When a neutral vacancy on the Ga sublattice (site 2 of 2) in Ga$_{2}$HgS$_{2}$Se$_{2}$ (space group C2, monoclinic) (supercell size: 35 atoms) is calculated with HSE06 hybrid DFT (remark: doubtful), the calculated widest gap near the Fermi level is 1.181 eV. We ran HSE06 hybrid DFT on Si substituting for N in ZnBa$_{3}$N$_{2}$O (space group P4/mmm, tetragonal) (1/8 substitution) and found that its calculated widest gap near the Fermi level is 0.875 eV, its calculated gap between filled and empty levels is 0.000 eV, its net spin moment of the cell is 1 μB and its largest spin moment on one atom is 0.197 μB. We ran r2SCAN0 on O substituting for Se in Sb$_{2}$Se$_{2}$Te (space group R$\bar{3}$m, rhombohedral) (1/14 substitution) and found that its calculated widest gap near the Fermi level is 1.533 eV and its calculated gap between filled and empty levels is 1.533 eV. We ran AM05 on AlGa$_{2}$N$_{3}$ (space group Cc, monoclinic) and found that its calculated widest gap near the Fermi level is 2.709 eV and its calculated gap between filled and empty levels is 2.709 eV. When AlGa2N3 (alloy, P63mc) is measured, the band gap is 4.09 eV (film, photoluminescence peak). We ran HSE06 hybrid DFT on W substituting for Ag in chalcopyrite silver aluminum sulfide (space group I$\bar{4}$2d, tetragonal) (1/8 substitution) and found that its calculated widest gap near the Fermi level is 0.773 eV, its calculated gap between filled and empty levels is 0.555 eV, its net spin moment of the cell is 5 μB and its largest spin moment on one atom is 2.809 μB. Experimentally, undoped AgAlS2 (I-42d) has a band gap of 3.13 eV (single crystal, room-temperature gap). When neutral Zn on the Te site (site 8 of 10) in Zn$_{8}$CdMgTe$_{10}$ (space group P1, triclinic) (supercell size: 40 atoms) is calculated with r2SCAN+D3(BJ)-ATM, the calculated widest gap near the Fermi level is 0.323 eV and the calculated gap between filled and empty levels is 0.000 eV. We ran MS-B86bl on a neutral vacancy on the S sublattice (site 3 of 3) in HgBa$_{2}$S$_{3}$ (space group Pnma, orthorhombic) (supercell size: 48 atoms) and found that its calculated widest gap near the Fermi level is 1.510 eV and its calculated gap between filled and empty levels is 1.510 eV. When Ba$_{4}$SbBr$_{5}$ (space group C2/m, monoclinic) is calculated with DFT (PBEsol) (remark: doubtful: it relaxed to a cell whose proportions differ from the given one's by over 8%), the calculated widest gap near the Fermi level is 1.631 eV and the calculated gap between filled and empty levels is 1.631 eV. When SnSSe (space group P6$_{3}$mc, hexagonal) is calculated with HSE06+D3(BJ), the calculated widest gap near the Fermi level is 1.409 eV and the calculated gap between filled and empty levels is 1.409 eV. Experiment gives SnSSe (alloy, P-3m1) a band gap of 1.59 eV (nanostructure, diffuse reflectance). We ran DFT-LDA on a neutral Cl-on-Br antisite in BaClBr (space group Pnma) (24-atom cell) and found that its calculated widest gap near the Fermi level is 4.603 eV and its calculated gap between filled and empty levels is 4.603 eV. We ran r2SCAN meta-GGA on a neutral In vacancy (site 2 of 3) in In3Ga2Al3As8 (space group Cm) (48-atom cell) and found that its calculated widest gap near the Fermi level is 0.787 eV and its calculated gap between filled and empty levels is 0.000 eV. We ran DD-RSH-CAM on Cl substituting for O (next to 1 W) in MoWBa$_{2}$O$_{8}$ (space group I$\bar{4}$, tetragonal) (1/16 substitution) (remark: doubtful) and found that its calculated widest gap near the Fermi level is 3.474 eV. We ran DSH on Ca substituting for Ba in CuYBaSe$_{3}$ (space group Cmcm, orthorhombic) (1/6 substitution) and found that its calculated widest gap near the Fermi level is 2.488 eV and its calculated gap between filled and empty levels is 2.488 eV. When Hg substituting for Al (site 1 of 2) in GaAl3P4 (space group Pmm2) (1 in 12) is calculated with vdW-DF-C09, the calculated widest gap near the Fermi level is 1.418 eV and the calculated gap between filled and empty levels is 0.000 eV. We ran evGW0@PBEsol on Mo$_{3}$MgS$_{4}$ (space group P$\bar{1}$, triclinic) and found that its calculated widest gap near the Fermi level is 1.615 eV and its calculated gap between filled and empty levels is 1.615 eV. We ran HISS on Ga substituting for Al in AlBP$_{2}$ (space group Pmn2$_{1}$, orthorhombic) (1/8 substitution) and found that its calculated widest gap near the Fermi level is 1.450 eV and its calculated gap between filled and empty levels is 1.450 eV.